- Ca2Cd3Se4Te [Cm], +1.5% uniaxial strain along [100]: DFT-r2SCAN (remark: without LO-TO splitting) maximum zone-center phonon frequency (no LO-TO splitting) 202 cm-1
- PtS [#84], +1.5% biaxial strain in the (001) plane, other dimensions held: SevenNet-l3i5 (machine-learned potential) min. optical phonon freq. at Γ (imag. as negative) 72.17 cm-1
- TaVPt₆ [#65], +1.6% biaxial strain in the (001) plane: vdW-DF net magnetization 0.12 μ_B/atom
- Ti₃Cr₂Si₂C₇ [#160], on the lattice of Ti3Mo2Si2C7: DFT-r2SCAN net magnetization 0.29 μ_B/atom
- Mg₃SOSe [#9]: DFT-r2SCAN mean atomic volume 19.3 A^3/atom
- ScHfIr₂ [#65]: rev-vdW-DF2 mean atomic volume 16.9 A^3/atom
- W3VSi2C6 [P3m1], at 2.5 GPa: DFT-HSE06 N(E) within ~0.4 eV of EF 0.351 states/eV per atom
- VSe₄ [#124]: HSEsol N(E) within ~0.2 eV of EF 0.209 states/eV per atom
- alpha-Ga₂O₃, -3.6% biaxial strain in the (10-10) plane, other dimensions held: DFT-r2SCAN min. optical phonon freq. at Γ (imag. as negative) 179.2 cm-1, ε∞ (isotropic average) 3.838, static refractive index n(0) averaged over directions 1.959 [experiment: Ga2O3 (R-3c): refractive index = 2.01 (film, 269 nm, at 633 nm, spectroscopic ellipsometry); unstrained Ga2O3 (α, corundum, R-3c): electronic permittivity = 3.69]
- Co₂Al₂Si [#164]: DFT-HSE06 calculated energy band gap 0.00 eV
- Al₅As₂Sb₃ [#160]: DFT-PBEsol (remark: without LO-TO splitting) maximum zone-center phonon frequency (no LO-TO splitting) 360 cm-1
- Ba₂SrMg [#123]: DFT-r2SCAN ρ 3.067 g cm⁻³, average nearest-neighbor distance 3.927 angstrom, a 4.412 angstrom, lattice parameter c 10.75 angstrom, average Mg-site bond length (8 nearest neighbors) 3.765 angstrom
- BaAuAs [#187]: DFT-r2SCAN min. optical phonon freq. at Γ (imag. as negative) 71.23 cm-1
- Sc3PtZn2 [P-3m1]: DFT-PBEsol min. optical phonon freq. at Γ (imag. as negative) 65.91 cm-1, phonon-induced electrical resistivity parallel to the basal plane at room temperature 40.70 uOhm cm, ρph(300 K) along c 62.23 uOhm cm, e-ph coupling constant 0.532, electron mean free path λ (300 K) 3.130 nm
- SiGe₉ [#119]: MACE-MPA-0 (machine-learned potential) VRH shear modulus G 43.28 GPa, VRH Young's modulus 108.9 GPa, single-crystal elastic constant C11 140.8 GPa, single-crystal elastic constant C12 29.57 GPa, single-crystal elastic constant C13 54.87 GPa, single-crystal elastic constant C33 116.0 GPa
- RbF₂ [#139], +3% uniaxial strain along [100], other dimensions held: DFT-HSE06 N(E) within ~0.2 eV of EF 1.282 states/eV per atom, ⟨vF⟩ 1.353 10⁵ m/s